HSE06+D3 predicts that COTe (R3m, no. 160) (at 2 GPa) (remark: without LO-TO splitting) has a highest Γ-point phonon frequency of 2018 cm⁻¹.

PBEsol gives Mg2Pb5S5Se2 (Cm) a mean atomic volume of 24.1 Å³/atom.

PBEsol predicts that SnInSb (I4mm, no. 107) (on the lattice of InSnBi) has a theoretical bandgap energy of 0.00 eV.

HSE06 predicts that Al2GaAs3 (P3m1, no. 156) has a theoretical bandgap energy of 1.91 eV.

r2SCAN predicts that RhZnTi4 (P4/nmm, no. 129) has a cell length a of 3.048 Å, a lattice constant c of 20.25 Å, a crystal density of 6.350 g/cm³, an avg. NN distance rNN of 2.711 Å, a shortest Ti nearest-neighbour distance of 2.678 Å and a longest Ti bond length in the first coordination shell of 3.509 Å.

MS-PBEl predicts that Cu5PtNi5W (Cm, no. 8) (at 10 GPa) has a density of states N(E) averaged over approximately EF ± 0.4 eV of 0.585 states/eV per atom.

HSE06 predicts that Cu2PtMn (P4/mmm, no. 123) (remark: doubtful: it includes the strain energy of another functional's geometry) has a ΔEf of -0.37 eV per atom.

MN15-L gives AgLiC2 (P-6m2, no. 187) (+3% biaxial strain in the (0001) plane, other dimensions held) a mh* (harmonic average over directions) of 1.404 m_e.

mBEEF predicts that Sn2Pd2Nd (I4/mmm, no. 139) (on the lattice of NdPd2Ge2) has a net magnetic moment μ of 0.72 μB/atom.

MACE-MPA-0 (machine-learned potential) gives SnSe (F-43m, no. 216) (remark: doubtful: it includes the strain energy of another functional's geometry) a relative energy E_rel (reference: Cmcm structure) of 223.0 meV per atom.

r2SCAN gives ordered In0.4Al0.6N (C2/m, no. 12) (-1% biaxial strain in the (001) plane) a longest Al bond length in the first coordination shell of 2.316 Å and a (001) out-of-plane strain of 0.897 %.

PBEsol predicts that Hf6GeAs2 (P-6, no. 174) has a ΔE relative to the P-62m ordered structure (50% unlike pairs) of 1.654 meV per atom.

EAM (force field) gives W (Im-3m, no. 229) (-1.5% uniaxial strain along [111]) a mean atomic volume of 15.4 Å³/atom. In the lab, unstrained W (Im-3m) shows a volume of 15.85 Å³/atom (diffraction).

rev-vdW-DF2 gives Y2CuInO5 (P3m1) a theoretical bandgap energy of 0.00 eV.

MACE-MPA-0+D3(BJ) (machine-learned potential) predicts that BaP2HfO6 (R-3m) (on the lattice of BaB2HfO6) (remark: doubtful: a control may not isolate what it is meant to, or may not be quite as described) has a bulk modulus of 96 GPa.

PBEsol gives Sr4ZnCd (P4/nmm) a mean atomic volume of 36.7 Å³/atom.

SCAN+rVV10 predicts that LiPdSr2As2 (Pmma, no. 51) has a density of states N(E) averaged over approximately EF ± 0.4 eV of 0.285 states/eV per atom.

CHGNet 0.3.0 (machine-learned potential) gives VSnO4 (Pmc21) a bulk modulus of 70 GPa.

HISS+SOC predicts that CuPt5Si (P4/mmm, no. 123) (on the lattice of Pt5AgSi) has a theoretical bandgap energy of 0.00 eV.

PET-OMAD-S (machine-learned potential) predicts that Nb3TiB2Sn2 (P3m1) has a lowest optical phonon frequency at Γ (imaginary shown as negative) of 69.43 cm⁻¹.

HSE06+D3 gives beta-GaSe (P63/mmc, no. 194) (+2% uniaxial strain along [11-20], other dimensions held) a theoretical bandgap energy of 1.73 eV. As measured, unstrained GaSe (P63/mmc) has a band gap of 1.98 eV (295 K, optical absorption).

HSE06 gives NiRbO6I (P312, no. 149) (at 3 GPa) a mean atomic volume of 14.4 Å³/atom.

r2SCAN predicts that Hf2Si (I4/mcm, no. 140) has a mean atomic volume of 18.5 Å³/atom.

r2SCAN gives PtCu2Al4 (C2/m) an average distance from the Pt site to its 12 nearest neighbors of 2.736 Å.

PBEsol gives Ga2Al2BaO7 (P63/m, no. 176) (at 3 GPa) a mean atomic volume of 12.0 Å³/atom.

PBEsol+DMFT predicts that α-Fe2O3 (R-3c) has a theoretical bandgap energy of 4.01 eV. As measured, it has a band gap of 2.1 eV (300 K).

PBEsol gives V2NiMnO7 (C2, no. 5) (-1.5% uniaxial strain along [001]) (remark: not the ground state) a mean atomic volume of 11.6 Å³/atom.

r2SCAN gives Mo2FeTlO8 (P-3m1, no. 164) a net magnetic moment μ of 0.42 μB/atom.

PBEsol gives Ag8Pb (I4/mmm) a ΔEf of 0.04 eV per atom.

PBEsol predicts that ordered La4BiTe2Se0.5S0.5 (C2/m, no. 12) has a mean atomic volume of 31.6 Å³/atom.

HSE06+D3 gives C10H10Cl2HgN6O2 (P-1, no. 2) a longest N bond length in the first coordination shell of 1.331 Å.

rVV10 gives Ni3Pt4 (R3, no. 146) (no spin) a mean atomic volume of 14.1 Å³/atom.